Computed values

DFT (PBE) predicts that Sb2S2Te (I4/mmm) (at 2 GPa) has an a of 4.478 Å, a c lattice constant of 12.44 Å, a density ρ of 5.795 g/cm³, an average nearest-neighbour interatomic distance of 2.844 Å, a shortest center-to-vertex distance in the Te coordination polyhedron of 3.582 Å and a first-shell Te bond distance (max.) of 3.832 Å.

r2SCAN meta-GGA gives CdZnTe2 (P3m1) a cell volume per atom of 32 Å³/atom.

DFT (PBE) gives NiAs-type nickel(II) telluride (P63/mmc) a mean density of states in a window of roughly ±0.4 eV centred on EF of 0.627 states/eV per atom.

r2SCAN meta-GGA gives wurtzite MgO (P63mc) a cell volume per atom of 12 Å³/atom. As measured, MgO (Fm-3m) has a volume of 9.35 Å³/atom (300 K, diffraction).

PET-OMAD-S+D3(BJ) (machine-learned potential) gives a two-dimensional crystal of Bi3Sb3SeS2Te6 (biaxial strain ε∥ = -0.8%) a strain energy of 0.749 meV atom⁻¹ and a mean in-plane 2D stress (positive = tensile) of -0.515 N/m.

rev-vdW-DF2 gives NbWSe2Te2 (P3m1) (-3% isotropic strain within the (0001) plane) an a of 3.379 Å, a c lattice constant of 13.71 Å, a density ρ of 8.453 g/cm³, an average nearest-neighbour interatomic distance of 2.627 Å, a shortest center-to-vertex distance in the W coordination polyhedron of 2.550 Å and a first-shell W bond distance (max.) of 2.725 Å.

rVV10 gives NbReMo2S8 (P-6m2) a theoretical Eg of 0.0 eV.

PBE+D3(BJ) predicts that Sc2CuS3Se (P-6m2) (-0.75% axial strain in the [11-20] direction) has a mean density of states in a window of roughly ±0.2 eV centred on EF of 0.324 states/eV per atom, a spin polarisation of the electronic states near the Fermi level of -43.55 %, a maximum site-projected spin moment of 0.149 μB, a strain energy of 0.334 meV atom⁻¹ and a σ_uniaxial (tensile > 0) of -0.658 GPa.

DFT (PBEsol) predicts that gallium bismuthide (P4/nmm) has a ρλ along the c-axis of 30.70 10⁻¹⁶ Ω m².

MACE-MPA-0 (machine-learned potential) predicts that InSc3O6 (R3) (remark: without LO-TO splitting) has a highest-frequency Γ mode without LO–TO splitting of 607 cm⁻¹.

HSE06 hybrid DFT predicts that Ga3AlN4 (P3m1) has a theoretical minimum direct band gap of 3.630 eV. Experimentally, Ga3AlN4 (alloy, P63mc) has a band gap of 3.95 eV (film, 106 nm, 300 K, spectroscopic ellipsometry).

PET-MAD-S 1.6 (machine-learned potential) gives Sn5Ge (Cm) a cell volume per atom of 33 Å³/atom.

DFT (PBEsol) predicts that LaMn2Si2 (I4/mmm) has a theoretical Eg of 0.0 eV.

SevenNet-0+D3(BJ) (machine-learned potential) gives SnTiN2Cl2 (Pmm2) a lowest optical phonon frequency at Γ (imaginary shown as negative) of -159.6 cm⁻¹.

revPBE gives Ag2TaNbO6 (Amm2) a cell volume per atom of 18 Å³/atom.

PBEsol+D3(BJ) predicts that In2GaAlS6 (P-6m2) (remark: doubtful: it includes the strain energy of another functional's geometry) has a formation energy of -0.8 eV/atom.

DFT (PBE) gives MoWCo4 (F-43m) a mean density of states in a window of roughly ±0.2 eV centred on EF of 1.657 states/eV per atom, a spin polarisation of the electronic states near the Fermi level of -14.12 % and a maximum site-projected spin moment of 0.436 μB.

optB88-vdW gives ZrTaAlC (P3m1) (remark: doubtful: it includes the strain energy of another functional's geometry) a formation energy of -0.7 eV/atom.

DFT (PBE) gives AlBN2 (P3m1) (remark: without LO-TO splitting) a highest-frequency Γ mode without LO–TO splitting of 1125 cm⁻¹.

SevenNet-l3i5 (machine-learned potential) predicts that MnRuAs (P-62m) (+1.5% isotropic strain within the (0001) plane) has a cell volume per atom of 15 Å³/atom. Experimentally, unstrained MnRuAs (P-62m) has a volume of 14.76 Å³/atom (diffraction).

DFT (PBEsol) gives TaNb3As2N2 (Pmm2) a mean density of states in a window of roughly ±0.2 eV centred on EF of 0.201 states/eV per atom.

DFT-LDA gives Al2PAs (P3m1) a theoretical Eg of 1.6 eV.

PET-MAD-S 1.6 (machine-learned potential) predicts that ZrSiS (P4/nmm) (+1.6% biaxial strain in the (110) plane) (remark: without LO-TO splitting) has a highest-frequency Γ mode without LO–TO splitting of 343 cm⁻¹. As measured, unstrained ZrSiS (tetragonal PbFCl-type, P4/nmm) has a highest zone-centre phonon of 347 cm⁻¹ (single crystal, 300 K, Raman spectroscopy).

r2SCAN meta-GGA predicts that Pb5Ge11 (P3m1) (+2% isotropic strain within the (0001) plane) has a cell volume per atom of 29 Å³/atom.

RPBE gives Y3Sc2InN6 (Cm) an electron band mass of 0.34 mₑ.

CHGNet 0.3.0 (machine-learned potential) gives NaCsGeCl6 (F-43m) a cell volume per atom of 31 Å³/atom.

DFT (PBE) predicts that Mn2PtNi5 (P4/mmm) has a mean density of states in a window of roughly ±0.2 eV centred on EF of 0.940 states/eV per atom, a spin polarisation of the electronic states near the Fermi level of 5.97 % and a maximum site-projected spin moment of 3.244 μB.

DFT (PBEsol) predicts that Co3Te4 (Fd-3m) (+1% isotropic strain within the (001) plane) has a mean density of states in a window of roughly ±0.4 eV centred on EF of 0.717 states/eV per atom, a spin polarisation of the electronic states near the Fermi level of -10.74 % and a maximum site-projected spin moment of 0.350 μB.

DFT (PBEsol) gives InGa3O6 (R-3) (R-3 order with 12% unlike pairs) a density ρ of 6.668 g/cm³, an average nearest-neighbour interatomic distance of 1.953 Å, an a of 5.126 Å and a c lattice constant of 27.58 Å.

DFT (PBE) predicts that MnFe3 (C2/m) has a cell volume per atom of 11 Å³/atom.

MACE-MPA-0 (machine-learned potential) gives PbCdSeTe (R3m) a cell volume per atom of 29 Å³/atom.

rev-vdW-DF2 gives Ga4Se3S (P3m1) ((0001) plane strained biaxially by -4.5%, remaining dimensions unchanged) a hole conductivity effective mass (directional harmonic mean) of 0.321 mₑ, a strain energy of 41.91 meV atom⁻¹ and an average in-plane normal stress (+ tensile, − compressive) of -6.649 GPa.